EAM (force field) run on CuAl7 in C2/m, monoclinic, -1.2% biaxial strain in the (001) plane finished: V/N = 14.6 Å^3/atom
GLLB-SC run on SnGeSe2 in Pmc21, orthorhombic, -1% uniaxial strain along [100] finished: harmonic average of the effective mass of holes over crystal directions = 0.404 m_0
PET-MAD-S 1.6 (machine-learned potential) run on ditantalum pentoxide in Pmm2, orthorhombic, -1% biaxial strain in the (001) plane finished: V/N = 12.2 Å^3/atom; vs measured: unstrained Ta2O5 (Pmmm): volume 12.73 Å³/atom (diffraction)
LAK run on BaPt5 in P6/mmm, hexagonal, -1% biaxial strain in the (0001) plane finished: DOS near E_F (about ±0.2 eV) = 0.613 states/eV per atom, elastic strain energy = 2.584 meV per atom, direction-averaged in-plane stress σ_ip (positive for tension) = -1.847 GPa
DFT-PBEsol run on CsGaO2 in Fd-3m, at 5 GPa finished: V/N = 17.6 Å^3/atom
DFT-PBE run on Cs2SnBr2I4 in Imm2, +1.6% uniaxial strain along [001] finished: unit-cell parameter a = 8.408 Å, length of lattice vector b = 11.71 Å, c lattice constant = 8.476 Å, density ρ = 4.188 g/cm3, average nearest-neighbor distance ⟨d_NN⟩ = 3.106 Å, shortest Cs–neighbor distance in the first coordination shell = 4.161 Å
DFT-r2SCAN run on Co3Sn2O8 in P21/c, monoclinic finished: maximum spin magnetic moment on a single atom = 2.880 Bohr magnetons
SevenNet-l3i5+D3(BJ) (machine-learned potential) run on CdHgZn2S4 in P3m1, trigonal finished: lowest ω_opt(Γ) (< 0 if imaginary) = 29.04 cm⁻¹
DFT-PBEsol run on K2Sn2Se5 in C2/c, monoclinic, at 3 GPa finished: CBM effective mass = 0.43 m_0
DFT-PBE run on GeSi2N4 in Cc, monoclinic, -1% biaxial strain in the (010) plane finished: V/N = 10.3 Å^3/atom
PET-MAD-S 1.6 (machine-learned potential) run on Ni2GeSi in Pmn21, orthorhombic, +3% biaxial strain in the (001) plane, other dimensions held finished: elastic strain energy = 23.00 meV per atom, direction-averaged in-plane stress σ_ip (positive for tension) = 9.119 GPa
PBEsol+D3(BJ) run on Ga5Al3Se8 in P3m1, trigonal, +2% biaxial strain in the (0001) plane finished: CBM effective mass = 0.13 m_0
PET-OMat-S (machine-learned potential) run on Sc3Y2N5 in R-3m, rhombohedral finished: lowest ω_opt(Γ) (< 0 if imaginary) = 95.88 cm⁻¹
DFT-PBE run on Ta3Ge2Si4 in C2, monoclinic, +2% uniaxial strain along [100] finished: unit-cell parameter a = 4.972 Å, length of lattice vector b = 8.409 Å, c lattice constant = 6.646 Å, density ρ = 9.567 g/cm3, average nearest-neighbor distance ⟨d_NN⟩ = 2.600 Å, shortest Ta–neighbor distance in the first coordination shell = 2.623 Å
vdW-DF-cx run on SnGeSi6 in Cm, monoclinic, -0.8% biaxial strain in the (010) plane finished: calculated lowest direct band-gap energy E_dir = 0.613 eV
SevenNet-0 (machine-learned potential) run on CsTlPb2F6 in R3, +0.5% biaxial strain in the (0001) plane finished: V/N = 22.6 Å^3/atom
DFT (LDA) run on CuAu-ordered InGaSb2 in P-4m2, tetragonal finished: lowest ω_opt(Γ) (< 0 if imaginary) = 41.24 cm⁻¹
DFT (LDA) run on K3TaO8 in I-42m, tetragonal finished: formation energy per atom = -1.74 eV/atom
DFT-r2SCAN run on Nb5C6 in P63/mcm, hexagonal, +5.4% shear strain between [11-20] and [0001] finished: average nearest-neighbor distance ⟨d_NN⟩ = 2.157 Å, shortest Nb–neighbor distance in the first coordination shell = 2.136 Å, distance from niobium to the furthest atom in its first coordination sphere = 2.308 Å
LDA (VWN) run on VNiSi in F-43m, cubic, +4.5% biaxial strain in the (111) plane finished: total magnetic moment per atom = 0.30 μ_B/atom
PBE+D3 run on MgS in P63mc (remark: doubtful: it includes the strain energy of another functional's geometry) finished: formation energy per atom = -1.45 eV/atom; vs measured: MgS (Fm-3m): formation enthalpy -346 kJ/mol, or -1.793 eV/atom (298.15 K)
DFT-PBE run on lanthanum sesquioxide in Ia-3, cubic, on the lattice of Gd2O3 finished: CBM effective mass = 0.72 m_0
DFT (LDA) run on IrRuCo2 in P4/mmm, tetragonal (remark: doubtful: it includes the strain energy of another functional's geometry) finished: formation energy per atom = 0.10 eV/atom
DFT (LDA) run on SbFeNAs in R3m, rhombohedral (remark: doubtful) finished: formation energy per atom = 0.05 eV/atom